Formula, Space group, Case, Theory, Remark, Result, measured
PbZnTe2, P-4m2, -, LDA, doubtful: the gap is so narrow that the bands may be inverted, electron effective mass 0.22 m_0, -
O3-type sodium thiochromite, R-3m, (0001) plane strained biaxially by -1%, PBEsol, -, volume per atom 17.2 Å^3/atom, "unstrained NaCrS2 (R-3m): volume 17.67 Å³/atom (4 K, diffraction)"
monoclinic indium copper oxide (InCu7O4), C2/m, -, PBEsol, -, θ_D^el 151.1 K, -
Ge2ZrTiO6, P4/mmm, at 4 GPa, PBEsol, -, volume per atom 12.3 Å^3/atom, -
hexagonal tantalum monophosphide (TaP), P-6m2, "(11-20)-plane biaxial strain: -2.25%, cell clamped out of plane", r2SCAN, -, avg. NN distance r_NN 2.487 Å; shortest bond length from P to its first coordination sphere 2.487 Å; maximum first-shell bond length around phosphorus 2.496 Å, -
BaH2, Fm-3m, -, r2SCAN, -, formation energy per atom -0.60 eV per atom, "BaH2 (distorted PbCl2 type, Pnma): formation enthalpy -40.9 kcal/mol"
ScInSe2Te, -, free-standing 2D crystal, PBEsol, -, theoretical electronic band gap 0.28 eV, -
cubic cobalt thallium nitride (Co3TlN), Pm-3m, spin polarization neglected, r2SCAN, -, volume per atom 11.3 Å^3/atom, -
monoclinic SnHfSiO6, P2, +3% uniaxial strain parallel to [010], LDA, -, maximum first-shell bond length around oxygen 1.921 Å; average lateral strain -1.405 %, -
trigonal TaMoS2Se2, P3m1, (0001) plane strained biaxially by -4.5%, PBE, -, N(E) within ~0.2 eV of E_F 0.493 states/eV per atom, -
hexagonal hafnium(III) nitride (HfN), P6_3/mmc, +0.8% uniaxial strain parallel to [0001], PBEsol, -, N(E) within ~0.2 eV of E_F 0.278 states/eV per atom, -
rhombohedral GaAlAsSb, R3m, -, PBE, -, volume per atom 27.0 Å^3/atom, -
orthorhombic SbTaN2O, Fmmm, -, SCAN, -, directionally averaged hole effective mass (harmonic mean) 0.130 m_0, -
tetragonal tin(IV) oxide (SnO2), P4_2/nmc, -, RPBE, -, volume per atom 12.2 Å^3/atom, SnO2 (P42/mnm): volume 11.97 Å³/atom (diffraction)
tetragonal lead zirconium oxide (PbZrO3), P4mm, -, MACE-MPA-0 (machine-learned potential), -, minimum optical phonon frequency ω_min at the Γ point (imaginary modes negative) -59.26 1/cm, -
cubic cobalt nickel silicide (CoNi3Si8), Pm-3m, -, r2SCAN, -, volume per atom 12.8 Å^3/atom, -
rhombohedral carbon (C), R-3m, (0001) plane strained biaxially by -2%, GFN1-xTB (tight binding), -, volume per atom 8.3 Å^3/atom, "unstrained C (Fd-3m): volume 5.67 Å³/atom (283 K, diffraction)"
monoclinic Cd2Zr2P3Cl3, C2/m, +3% uniaxial strain parallel to [001], PET-OMAD-S+D3(BJ) (machine-learned potential), -, volume per atom 21.1 Å^3/atom, -
rhombohedral Al2PAs, R3m, (0001) plane strained biaxially by +3%, GW (G0W0 from PBE), -, theoretical minimum direct energy gap 2.442 eV, -
monoclinic K2P4S7, C2/c, -, PBEsol, -, electron effective mass 0.82 m_0, -
orthorhombic CdAgPO4, Cmcm, (001) plane strained biaxially by -0.5%, PBEsol, -, volume per atom 12.3 Å^3/atom, -
SiGe, P63/mmc, -, r2SCAN, -, density 4.688 g/cm3; avg. NN distance r_NN 2.614 Å; lattice parameter along the a axis 3.748 Å; lattice parameter c 5.866 Å; minimum Si–neighbor distance d_min 2.614 Å, -
HfZrN2, P-6m2, on the lattice of HfTiN2, r2SCAN, -, N(E) within ~0.2 eV of E_F 0.223 states/eV per atom; Fermi velocity averaged over the Fermi surface 5.156 10⁵ m/s, -
Ni2CuInSb, P3m1, -, WC, -, N(E) within ~0.2 eV of E_F 0.370 states/eV per atom, -